GaInCu2Se4 (I-4, #82); r2SCAN meta-GGA; electron effective mass m*: 0.07 m_e
PaAg3F8 (I4/mmm, #139); r2SCAN meta-GGA; electron effective mass m*: 19.00 m_e
Ca4CmO(BO3)3 (Cm, #8); r2SCAN meta-GGA; electron effective mass m*: 2.90 m_e
Rh2O3(II)-type gallium sesquioxide; r2SCAN meta-GGA; electron effective mass m*: 0.24 m_e [measured: Ga2O3 (beta, monoclinic, C2/m): electron mass 0.28 m_e]